Compound & Space group & System & Method & Remark & Result & expt. \\
\hline
ZnO & R3m & - & r2SCAN meta-GGA & without LO-TO splitting & maximum zone-center phonon frequency (no LO-TO splitting) 558 1/cm & ZnO (P63mc): highest zone-centre phonon = 552 cm⁻¹ (the silent B1 mode, at 10 K, by inelastic neutron scattering, on a single crystal) \\
Si & C2/m & +4.5% biaxial strain in the (001) plane & PET-OMAD-S (machine-learned potential) & - & cell volume per atom 22.0 Å³/atom & unstrained Si (Fd-3m): volume = 20.02 Å³/atom (298 K, diffraction) \\
ordered Al$_{0.4}$In$_{0.2}$Ga$_{0.4}$As & Cm, #8 & - & r2SCAN meta-GGA & - & enthalpy of formation -0.50 eV/atom & - \\
Al$_2$Ru & Pmmm, #47 & - & HSE06 hybrid DFT & - & cell volume per atom 13.8 Å³/atom & - \\